When Al1 C2 F4 Lu3 (Cm) is calculated with LC-ωPBE, the theoretical E$_g$^dir is 7.229 eV.

When ordered ZnSe$_{0.75}$Te$_{0.25}$ (P3m1) is calculated with PBEsol, the effective mass of electrons is 0.09 m₀.

When Ba1 Cd1 Ga1 Pd1 (R3m) is calculated with HSE06, the lowest optical-branch frequency at the BZ center (negative for an imaginary mode) is 60.11 1/cm.

When Hf3ZrSn2 (P-4m2) (-1.5% biaxial strain in the (001) plane) is calculated with HSE06, the theoretical E$_g$ is 0.00 eV.

We ran SCAN on ordered AlAs$_{0.5}$P$_{0.25}$Sb$_{0.25}$ (I$\bar{4}$) (lattice parameters set to Ga$_4$As$_2$PSb values) and found that its theoretical E$_g$^dir is 1.424 eV.

We ran HSE06 on Ti4NbCo (P4/mmm) (+6.75% shear strain between [001] and [100]) and found that its net magnetization is 0.16 μB/atom.

We ran r2SCAN on CuAu-I-type MnPd and found that its unit-cell parameter a is 2.892 angstrom, its cell parameter along the c axis is 3.559 angstrom, its density is 9.005 g/cm^3, its mean nearest-neighbour distance is 2.710 angstrom, its minimum distance from Pd to its nearest neighbors is 2.710 angstrom and its longest center-to-vertex distance in the Pd coordination polyhedron is 2.892 angstrom. Measurements on it find a = 2.877, c = 3.585 Å (diffraction).

We ran rev-vdW-DF2 on Al2 S1 Se2 (I4$_1$md) (remark: doubtful: two programs disagree under rev-vdW-DF2) and found that its v$_L$ (polycrystal) is 3.793 km/s, its aggregate shear-wave velocity V$_S$ is 1.924 km/s and its θ$_D$^el is 214.0 K.

We ran PBEsol on Au2 Se1 (P$\bar{3}$m1) (remark: without LO-TO splitting) and found that its maximum zone-center phonon frequency (no LO-TO splitting) is 151 1/cm.

We ran r2SCAN on Ba3S2Se (P-3m1) and found that its V/N is 34.3 Å^3/atom.

When ordered Hg$_{0.25}$Zn$_{0.25}$Cd$_{0.5}$S$_{0.25}$Se$_{0.75}$ (Cm) is calculated with SevenNet-0 (machine-learned potential), the V/N is 27.5 Å^3/atom.

When Cu2 Ge4 Ta1 Ti1 (P4mm) is calculated with PET-OMat-S (machine-learned potential), the shear modulus (VRH average) is 54.82 GPa, the E$_{VRH}$ is 143.8 GPa, the elastic stiffness coefficient c$_{11}$ is 170.7 GPa, the elastic stiffness coefficient c$_{12}$ is 121.6 GPa, the elastic stiffness coefficient c$_{13}$ is 99.93 GPa and the elastic stiffness coefficient c$_{33}$ is 165.1 GPa.

We ran BLYP on Hf2CSe (P63/mmc) and found that its theoretical E$_g$ is 0.00 eV.

When As2 Cd1 Cu1 Hg1 O8 (P1) is calculated with r2SCAN, the effective mass of electrons is 0.34 m₀.

When ordered AuBr$_{1.5}$Cl$_{0.5}$ (Pm) is calculated with LDA (remark: doubtful: it relaxed to a cell whose proportions differ from the given one's by over 8%), the lowest optical-branch frequency at the BZ center (negative for an imaginary mode) is 19.97 1/cm.

We ran r2SCAN on Zn2Cd3S3Te2 (R3m) and found that its V/N is 26.6 Å^3/atom.

We ran HSE06 on Li2 Na1 P1 (Fm$\bar{3}$m) and found that its theoretical E$_g$ is 2.14 eV.

When Cd1 Pd2 Zn6 (P$\bar{6}$2m) is calculated with r2SCAN, the V/N is 15.1 Å^3/atom.

When Mo1 Si8 Ta1 W2 (Cmmm) is calculated with PBEsol, the resistivity ρ at 300 K is 24.0 micro-ohm cm.

When Al5As3Sb2 (R3m) is calculated with PET-MAD-S 1.6+D3(BJ) (machine-learned potential), the shear modulus (VRH average) is 33.88 GPa, the E$_{VRH}$ is 85.90 GPa, the elastic stiffness coefficient c$_{11}$ is 110.4 GPa, the elastic stiffness coefficient c$_{12}$ is 38.86 GPa, the elastic stiffness coefficient c$_{13}$ is 32.51 GPa and the elastic stiffness coefficient c$_{33}$ is 126.5 GPa.

When Br2 Cs1 F1 Sn1 (P2$_1$/m) is calculated with HSE06, the ⟨d$_{NN}$⟩ for Sn is 2.038 angstrom.

When ordered Cd$_{0.5}$Zn$_{0.5}$Se (I$\bar{4}$2d) is calculated with SCAN+rVV10, the V/N is 25.2 Å^3/atom.

We ran PBEsol on Mg2 Se4 Sn1 (I$\bar{4}$2m) and found that its effective mass of electrons is 0.22 m₀.

When Ba1 Hf1 La2 O6 (R3) is calculated with r2SCAN+D3(BJ), the E$_{form}$ is -3.57 eV atom⁻¹.

We ran r2SCAN on RbMgAgTe2 (I-4m2) (remark: doubtful: two programs disagree under PBEsol) and found that its linear birefringence (e-ray index minus o-ray index) is -0.150.

When Mg2 Pt1 Sn1 (P4/mmm) is calculated with LDA, the V/N is 18.4 Å^3/atom.

When In2TeSe (Cm) (+1% uniaxial strain along [010]) is calculated with HSE06+D3, the V/N is 31.3 Å^3/atom.

We ran HSE06 on Bi1 O6 Sb1 Zn2 (R$\bar{3}$) (remark: without LO-TO splitting) and found that its maximum zone-center phonon frequency (no LO-TO splitting) is 678 1/cm.

We ran LDA on Nb4Mo3Pt (Pmmm) and found that its N(E) within ~0.2 eV of E$_F$ is 0.739 states/eV per atom.

We ran r2SCAN on FeSi (Pm-3m) and found that its unit-cell parameter a is 2.728 angstrom, its density is 6.865 g/cm^3, its mean nearest-neighbour distance is 2.362 angstrom and its d$_{min}$(Fe–any atom) is 2.362 angstrom. Measurements on FeSi (P213) find a density of 6.1 g/cm³. Measurements on FeSi (Pm-3m) find a = 2.77 Å (film, X-ray diffraction).

When CoPt2Ni (P4/mmm) is calculated with MACE-MPA-0 (machine-learned potential), the lowest optical-branch frequency at the BZ center (negative for an imaginary mode) is 97.50 1/cm.

When Ga4 In1 Mg1 S8 (F$\bar{4}$3m) (under uniaxial strain of -3% in the [111] direction) is calculated with CHGNet 0.3.0 (machine-learned potential), the V/N is 20.5 Å^3/atom.